r2SCAN+rVV10 run on ordered In0.5Al0.5Sb [P-4m2], V_In[0] finished: change in total cell magnetization due to one vacancy = 0.00 μB
DFT (r2SCAN) run on Zr6Al4N3 [Cmcm] finished: theoretical density = 5.68 g/cm3, E_hull (compound itself excluded from the hull) = 81 meV atom⁻¹
r2SCAN+rVV10 run on (30-4)-oriented Al5As3S3 surface [P21] (remark: perhaps lowered by a distortion) finished: surface energy = 0.76 J/m2
RPBE run on (0001)-oriented Mg5Rh4Hg2 surface [R-3m] finished: DFT-RPBE adsorption energy E_ads of Cl = -1.39 eV
r2SCANh run on GdAg7NbV7O8F32 [P1] finished: mean atomic volume = 13.1 A^3/atom
r2SCAN+rVV10 run on K6Ba6In5AlP12 [P2/c] finished: weighted surface energy of the Wulff shape = 0.54 J/m2, relative area of the most exposed facet family in the Wulff construction = 30 %, flatness of the Wulff construction = 1.22, elongation ratio of the Wulff shape = 1.14, particle sphericity from the Wulff construction = 0.90, nanoparticle formation energy (size 5 nm) = -0.695 eV/atom
DFT (r2SCAN) run on TaNb8Te [P21/c], (100) surface, slab: large finished: hydrogen adsorption energy calculated with the r²SCAN functional = -0.58 eV, chlorine adsorption energy calculated with the r²SCAN functional = -0.66 eV, E_ads(H) − E_ads(Cl) (r2SCAN) = 0.08 eV
DFT (r2SCAN) run on (001)-oriented Ni20Pt4Ge22BAs surface [P1], slab: large finished: H2O adsorption energy (r2SCAN) = -0.53 eV, NH3 adsorption energy (r2SCAN) = -1.28 eV, H2O adsorption energy minus NH3 adsorption energy with the r2SCAN meta-GGA functional = 0.75 eV
DFT (r2SCAN) run on BaPbS2 [P21/c] finished: formation energy from the elements = -1.55 eV/atom
DFT (r2SCAN) run on Al2B7C8N3 [Amm2] finished: net magnetic moment μ = 0.00 μ_B/atom
r2SCAN+rVV10 run on ZnGa6SnAs8 [F-43m] finished: mean atomic volume = 23.1 A^3/atom
DFT (r2SCAN) run on (100)-oriented Mg4Ga2N surface [I41/amd] finished: work function = 3.71 eV
DFT (r2SCAN) run on Hf8Cd2Al2N5 [P3m1] finished: theoretical density = 11.39 g/cm3, E_coh = 6.19 eV/atom, DOS at the Fermi level = 0.299 per eV per atom
r2SCAN+rVV10 run on CaMgCl4 [I41/a] finished: formation energy from the elements = -2.47 eV/atom
the study of adsorption in HSE06+D4 (starting from r2SCAN's structures) run on (310)-oriented W4ReSi10 surface [I4/m] finished: energy change on hydrogen adsorption using the HSE06 hybrid functional with Grimme's D4 dispersion = -0.69 eV, energy change on chlorine adsorption using the HSE06 hybrid functional with Grimme's D4 dispersion = -1.43 eV, difference in adsorption energies ΔE_ads(H) − ΔE_ads(Cl) from D4-corrected HSE06 = 0.74 eV
DFT (r2SCAN) run on Rb5SnF4 [I-4] finished: net magnetic moment μ = 0.00 μ_B/atom
r2SCAN+rVV10 run on (11-1)-oriented Ge5NbOF15 surface [P1] (remark: perhaps lowered by a distortion) finished: surface energy = 0.35 J/m2
DFT (r2SCAN) run on ZrNbGa4 [Cmcm] finished: incompressibility = 123 GPa
a fit to the RPA's screening (on r2SCAN's bands) run on bismuth scandium oxide (BiScO3) [R3c] finished: screening parameter μ = 1.38 Å⁻¹
DFT (r2SCAN) run on Y5Sn4 [P63/mcm] finished: formation energy from the elements = -0.82 eV/atom
r2SCAN+rVV10 run on Sc5Te4Se4 [R3m], (10-11) surface finished: surface energy = 0.62 J/m2
hybrid DFT (HSE06) run on ZnGeN2 [P3m1] finished: mean atomic volume = 10.2 A^3/atom; vs measured: ZnGeN2 (Pna21): volume = 11.40 Å³/atom (diffraction)
DFT (LDA) run on MoBeB [P63/mmc], (11-24) surface finished: work function = 4.95 eV
DFT (r2SCAN) run on SrTa2O4 [Pmmn] finished: elastic shear modulus = 85 GPa, elastic modulus = 219 GPa